- tetragonal ZrTiIr₄Cu₂ (P4/mmm), -2% biaxial strain in the (100) plane: MACE-MPA-0 (machine-learned potential) energy relative to the unstrained cell 14.30 meV/atom, mean in-plane stress, positive in tension -8.124 GPa
- rhombohedral Mg₃Cu₂In₂ (R3̄m): DFT-HSE06 bulk modulus 56 GPa
- monoclinic Mn₂Fe₂Al₇ (C2/m): DFT-r2SCAN volume 13.9 Å³/atom
- Co2AgS4 (Fd-3m), at 2.5 GPa: DFT-r2SCAN volume 16.0 Å³/atom
- spinel CoCr2O4 (Fd-3m): DFT-PBEsol (remark: not the ground state) volume 10.2 Å³/atom; vs observed: volume 10.34 Å³/atom (diffraction)
- rhombohedral C₃H₁₂AlN (R3m), +3.6% biaxial strain in the (11-20) plane, other dimensions held: rVV10 energy relative to the unstrained cell 0.598 meV/atom, mean in-plane stress, positive in tension 0.676 GPa
- rhombohedral Co₃PO₇ (R3m): DFT-r2SCAN (remark: not the ground state) net moment 0.96 μB/atom
- orthorhombic SrYMg₄Pd₂ (Amm2): DFT-r2SCAN density 4.322 g/cm³, mean distance to the nearest neighbour 2.834 Å, lattice constant a 8.368 Å, lattice constant b 4.221 Å, lattice constant c 10.59 Å, mean distance from the Pd site to its 9 nearest neighbours 2.888 Å
- B19 TiPd, -2.4% uniaxial strain along [100]: DFT-PBEsol calculated band gap 0.00 eV
- rhombohedral SrZrO₃ (R3̄c): DFT-HSE06 lattice constant a 5.826 Å, lattice constant c 14.18 Å, density 5.423 g/cm³, mean distance to the nearest neighbour 2.179 Å; vs observed: SrZrO3 (Pnma): density 5.48 g/cm³
- monoclinic PbCd₂SeTe₂ (Cm): r²SCANh calculated band gap 2.03 eV
- hexagonal TiSe₂ (P6₃mc), at 3 GPa: rev-vdW-DF2 (remark: doubtful: the average over energy may be far from the value at the Fermi level itself, and can even change the other way) density of states within about 0.2 eV of the Fermi level 0.357 states/eV per atom
- rhombohedral NaBrF₂ (R3̄m), -3.6% biaxial strain in the (0001) plane, other dimensions held: DFT (LDA) calculated band gap 1.13 eV
- tetragonal LaCrO₄ (I4₁/a): DFT-r2SCAN net moment 0.17 μB/atom
- orthorhombic LiHgBi (Cmcm): rev-vdW-DF2 volume 23.6 Å³/atom
- orthorhombic BaGdGe₂ (Cmcm): DFT-r2SCAN density of states within about 0.2 eV of the Fermi level 0.321 states/eV per atom, spin polarisation near the Fermi level 13.79 %, largest spin moment on one atom 7.241 μB
- cubic TaWNiAl (F4̄3m): r²SCAN+rVV10 volume 14.8 Å³/atom
- Pt3Ni (P4/mmm): vdW-DF-cx density of states within about 0.2 eV of the Fermi level 1.625 states/eV per atom, mean Fermi velocity 3.133 10⁵ m/s, spin polarisation near the Fermi level -18.53 %, largest spin moment on one atom 0.641 μB
- triclinic Cu₂ZnCdGa₂S₆ (P1), +2.4% biaxial strain in the (001) plane, other dimensions held: DFT-r2SCAN mean electron mass 0.15 m_e
- tetragonal Rh₈Cu (I4/mmm), at 4 GPa: GFN1-xTB (tight binding) volume 13.9 Å³/atom
- orthorhombic CuSn₂Te₃ (Immm): DFT-r2SCAN lattice constant a 4.225 Å, lattice constant b 6.177 Å, lattice constant c 12.74 Å, density 6.832 g/cm³, mean distance to the nearest neighbour 2.935 Å, shortest distance from Sn to its first shell of neighbours 3.061 Å
- Ir2Pb (Pnma), on the lattice of Ir2Sn: DFT-HSE06 density of states within about 0.4 eV of the Fermi level 0.338 states/eV per atom
- C40 TiSi₂ (P6₂22): DFT-PBEsol volume 13.8 Å³/atom; vs observed: TiSi2 (Fddd): volume 14.14 Å³/atom (diffraction)
- hexagonal PdTe: DFT-PBEsol bulk modulus 117 GPa
- triclinic Sb₃As₅O₁₄ (P1̄): DFT-r2SCAN (remark: doubtful: it includes the strain energy of another functional's geometry) energy of formation -1.30 eV/atom
- SnSiS₂Se₂, 2D sheet: DFT-PBEsol electron affinity 5.55 eV
- orthorhombic AgMnTiTe₄ (Imma): DFT-HSE06 calculated band gap 0.00 eV
- trigonal WMo₂O₈ (P3̄m1): mTASK calculated band gap 0.00 eV
- tetragonal SnZnSe₂ (I4̄2d): HSE06@PBE calculated smallest direct gap 1.399 eV
- tetragonal BaPbMnZn₂As₂O₂ (I4mm): DFT-r2SCAN density 7.041 g/cm³, mean distance to the nearest neighbour 2.441 Å, lattice constant a 4.183 Å, lattice constant c 19.20 Å, mean distance from the Pb site to its 4 nearest neighbours 2.630 Å
- trigonal Rb₂NaMnH₆ (P3̄m1): BEEF-vdW shear modulus (Hill average) 7.20 GPa, Young's modulus (Hill average) 18.16 GPa, elastic constant C11 26.31 GPa, elastic constant C12 9.42 GPa, elastic constant C13 -0.60 GPa, elastic constant C33 46.27 GPa
- tetragonal Pb₄STe₃ (P4/mmm), +2% uniaxial strain along [001], other dimensions held: DFT-PBEsol energy relative to the unstrained cell 4.660 meV/atom, uniaxial stress, positive in tension 2.279 GPa